| Crystal | Space group | System | experimental value | Functional | Remark | Result |
|---|---|---|---|---|---|---|
| tetragonal BaSrTi2O6 | P4mm, No. 99 | - | BaSrTi2O6 (alloy, Pm-3m): smallest direct gap = 3.96 eV (film, optical transmittance) | PBE0+D3(BJ)-ATM | - | computed smallest direct gap 4.098 eV |
| TiIn | Pm-3m | on the lattice of HfIn | - | PBE | - | N(E) within ~0.2 eV of EF 1.228 states/eV per atom; spin polarization near the Fermi level 39.60 %; largest single-site spin moment (m_max) 0.624 μB |
| orthorhombic PtCo2Al6 | Immm, No. 71 | keeping the PtCo2Si6 lattice | - | PBEsol | - | computed energy band gap 0.0 eV |
| Na2CO3 | C2/m | +1.5% biaxial strain in the (001) plane | - | PBEsol | - | strain energy 1.801 meV atom⁻¹; average in-plane normal stress (+ tensile, − compressive) 1.666 GPa |
| rhombohedral Ag2TaNbO6 | R-3, No. 148 | - | - | MACE-MPA-0 (machine-learned potential) | - | elastic stiffness constant C44 66.89 GPa; Poisson's ratio (Voigt–Reuss–Hill average) 0.314; longitudinal sound velocity vl (polycrystalline) 5.764 km/s; aggregate shear-wave velocity VS 3.003 km/s; θD from elastic constants 430.3 K |
| orthorhombic Li2SiO3 | Cmc21, No. 36 | - | - | HSE06@PBE | - | computed energy band gap 7.1 eV |
| LaTiAl2O6 | I-42m | at 1.5 GPa | - | PBE+U | - | cell volume per atom 10 A^3/atom |
| rhombohedral ScInGa2O6 | R3, No. 146 | ε_biax = -0.75% in the (0001) plane | - | PBEsol | - | strain energy 1.621 meV atom⁻¹; average in-plane normal stress (+ tensile, − compressive) -2.967 GPa |
| tetragonal Ba2SrTi3O9 | P4mm, No. 99 | ε_biax = -1.5% in the (100) plane | - | rigid-ion Morse (force field) | - | cell volume per atom 12 A^3/atom |
| L12 Ni3Ge | Pm-3m | at 4 GPa | Ni3Ge (Pm-3m) at ambient pressure: a = 3.574 Å (polycrystal, powder X-ray diffraction) | PBEsol | - | lattice parameter along the a axis 3.505 Å; mass density 9.590 g/cm3; average nearest-neighbor distance 2.479 Å; shortest center-to-vertex distance in the Ni coordination polyhedron 2.479 Å; longest Ni–neighbour distance in the first coordination sphere 2.479 Å; volumetric strain -1.747 % |
| monoclinic RuCo3Ge2Si2 | Cm, No. 8 | - | - | optB86b-vdW | - | N(E) within ~0.2 eV of EF 0.585 states/eV per atom |
| tetragonal Gd2AuSn4 | P-4m2, No. 115 | +2.4% uniaxial deformation along [100] | - | SevenNet-l3i5 (machine-learned potential) | - | cell volume per atom 27 A^3/atom |
| LiSiNO | Pca21 | -1.2% uniaxial strain along [010] | - | HSE06@PBE | - | computed smallest direct gap 6.956 eV |
| WS2 | - | 2D sheet, biaxially strained in plane by +0.5% | - | MACE-MPA-0 (machine-learned potential) | - | strain energy 0.759 meV atom⁻¹; mean normal membrane stress (tension positive) 0.821 N/m |
| monoclinic MnSnTa2O8 | C2/m, No. 12 | +2.4% biaxial (100) strain at constant perpendicular cell length | - | PBEsol | - | largest single-site spin moment (m_max) 4.339 μB; strain energy 7.335 meV atom⁻¹; average in-plane normal stress (+ tensile, − compressive) 3.483 GPa |
| monoclinic Li2GeS3 | Cc, No. 9 | +2.25% shear deformation between [001] and [010] | - | PBE+D3(BJ) | doubtful | effective mass of electrons 0.63 m₀ |
| tetragonal YSc2InN4 | I4/mmm, No. 139 | -1.5% uniaxial deformation along [110] | - | PET-MAD-S 1.6 (machine-learned potential) | - | strain energy 2.687 meV atom⁻¹; uniaxial stress σ (positive in tension) -4.657 GPa |
| hexagonal SnSi2 | P6/mmm, No. 191 | - | - | PBE | - | cell volume per atom 20 A^3/atom |
| monoclinic Zn2CdGa2GeO8 | Cm, No. 8 | -0.5% uniaxial deformation along [010] | - | HSE06@PBE | - | computed energy band gap 2.2 eV |
| trigonal Ge5Si3 | P3m1, No. 156 | ε_biax = +0.5% in the (0001) plane | - | PBE | - | out-of-plane strain ε⊥ for the (0001) orientation -0.145 % |
| trigonal AlBiO4 | P3221, No. 154 | - | - | PBEsol | - | mass density 5.415 g/cm3; average nearest-neighbor distance 1.808 Å; lattice parameter along the a axis 5.129 Å; unit cell dimension c 12.11 Å; average Bi-site bond length (4 nearest neighbors) 2.004 Å |
| C | - | 2D sheet, uniaxial strain εyy = +1%, y in-plane and ⊥ shortest lattice vector | - | PW91 | - | work function φ 4.5 eV |
| IrCoAl2 | P4/mmm | -2% uniaxial strain along [110] | - | rSCAN | - | net magnetization 0.1 μ_B/atom |
| trigonal Ga2InBi3 | P-3m1, No. 164 | - | - | PET-OMat-S (machine-learned potential) | - | cell volume per atom 28 A^3/atom |
| tetragonal Cu2InGaS4 | I-4, No. 82 | -1.5% biaxial (001) strain at constant perpendicular cell length | - | PBE | - | hole effective mass mh* harmonically averaged over directions 0.247 m₀; strain energy 4.734 meV atom⁻¹; average in-plane normal stress (+ tensile, − compressive) -2.396 GPa |
| trigonal AgBiS2 | P3m1, No. 156 | - | AgBiS2 (P-3m1): volume = 22.79 Å³/atom (diffraction) | rev-vdW-DF2 | - | cell volume per atom 28 A^3/atom |
| rhombohedral SrFe2HfO6 | R3, No. 146 | ε_biax = +2% in the (0001) plane | - | r²SCAN | - | largest single-site spin moment (m_max) 3.985 μB; strain energy 9.635 meV atom⁻¹; average in-plane normal stress (+ tensile, − compressive) 6.652 GPa |
| trigonal GaB2As2Sb | P3m1, No. 156 | - | - | PBE | - | compression modulus 88 GPa |
| cubic NbFeP | F-43m, No. 216 | - | - | HSE06 | - | computed energy band gap 1.3 eV |
| Ni2AsSb | P-6m2 | at 4 GPa | - | MACE-MPA-0 (machine-learned potential) | without LO-TO splitting | top zone-centre optical mode 283 cm⁻¹ |
| tetragonal CuGaS2 | P4/mmm, No. 123 | - | - | r²SCAN | - | N(E) within ~0.2 eV of EF 0.367 states/eV per atom; mean Fermi velocity ⟨vF⟩ 6.889 10⁵ m/s |
| trigonal Rb2SnF6 | P-3m1, No. 164 | - | - | PBE | - | elastic stiffness constant C33 31.38 GPa; elastic stiffness constant C44 7.44 GPa; Poisson's ratio (Voigt–Reuss–Hill average) 0.310; longitudinal sound velocity vl (polycrystalline) 2.918 km/s; aggregate shear-wave velocity VS 1.533 km/s; θD from elastic constants 193.9 K |